Task: estimate the GGA-PBEsol result for RuPd₂NiGe₂ (ruthenium palladium nickel germanide) in No. 115 (+1% [001] uniaxial strain) (remark: without LO-TO splitting).
Answer: ω_max(Γ) 282 cm^-1

Task: estimate the PET-MAD-S 1.6 (machine-learned potential) result for Cu2ZnGeS2Se2 in Fmm2.
Answer: V/N 20.1 A^3/atom

Q: What does GGA-PBEsol give for MgMoN2 in P63/mmc (+3% biaxial strain in the (0001) plane, other dimensions held)?
A: The strain energy is 35.32 meV atom⁻¹ and the mean in-plane stress σ∥ (positive = tensile) is 19.10 GPa.

Task: estimate the r²SCAN result for the Nb-Pt compound Nb₅Pt in No. 12.
Answer: V/N 17.5 A^3/atom

Q: What does HSE give for CuAsS in No. 164?
A: The V/N is 19.5 A^3/atom.
Experimentally, CuAsS (Pnma) has a volume of 19.37 Å³/atom (diffraction).

Task: estimate the HSE result for ordered Mg₀.₅Hg₀.₅Se in No. 156.
Answer: calculated electronic band gap 0.94 eV

Q: What does GGA-PBEsol give for AuCuGa₂Se₄ (gold copper gallium selenide) in No. 82 (remark: without LO-TO splitting)?
A: The ω_max(Γ) is 246 cm^-1.

Task: estimate the vdW-DF3-opt2 result for TlF in P4/nmm (at 2 GPa).
Answer: calculated electronic band gap 2.66 eV

Q: What does rVV10 give for Pt₄S₂SeOTe₄ in No. 8?
A: The bulk modulus B is 59 GPa.

Q: What does r2SCAN+SOC give for Ga₅N₄Sb in No. 44 (remark: doubtful: it includes the strain energy of another functional's geometry)?
A: The E_f is -0.29 eV/atom.

Task: estimate the vdW-DF3-opt2 result for Cu₂BaSi₂N in No. 139 (remark: without LO-TO splitting).
Answer: ω_max(Γ) 924 cm^-1

Task: estimate the LDA result for ScAl4P3Se3 in Pmm2 (remark: doubtful).
Answer: electron band mass 0.61 m₀

Task: estimate the LDA result for ordered Ga₀.₂Al₀.₈Sb in No. 119.
Answer: hole effective mass (harmonic mean over directions) 0.177 m₀

Task: estimate the SCAN result for BaAs in P-6m2 (remark: doubtful: it includes the strain energy of another functional's geometry).
Answer: E_f -1.22 eV/atom

Q: What does r²SCAN give for Al₅Si (aluminum silicide) in No. 65?
A: The E_f is 0.10 eV/atom.

Task: estimate the SCAN+rVV10 result for AlGaNP in No. 160.
Answer: E_f -0.50 eV/atom

Task: estimate the GGA-PBEsol result for CuNiH₃ (copper nickel hydride) in No. 221.
Answer: E_f 0.12 eV/atom

Q: What does GGA-PBEsol give for the Sc-Sn compound Sc₂Sn in No. 139 (remark: without LO-TO splitting)?
A: The ω_max(Γ) is 213 cm^-1.

Task: estimate the HSE12s result for ScGa2AlN4 in Pmm2 (+3% uniaxial strain along [100]).
Answer: calculated lowest direct bandgap 4.126 eV

Task: estimate the r²SCAN result for LuPt₂Si₂ (lutetium platinum silicide) in No. 139.
Answer: V/N 16.7 A^3/atom
Experiment gives it a volume of 16.67 Å³/atom (diffraction).

Q: What does LDA+SOC give for the Ta-Cu compound TaCu₃ in No. 123?
A: The calculated electronic band gap is 0.00 eV.

Q: What does HSE give for the Pd-Sn compound Pd₂Sn₃ in No. 164?
A: The bulk modulus B is 89 GPa.

Q: What does vdW-DF-cx give for the Pt-Ni-Ru compound PtNiRu₂ in No. 123?
A: The V/N is 13.3 A^3/atom.

Q: What does r²SCAN give for SnTi₂Ca₂SiO₁₀ in No. 5?
A: The E_f is -2.99 eV/atom.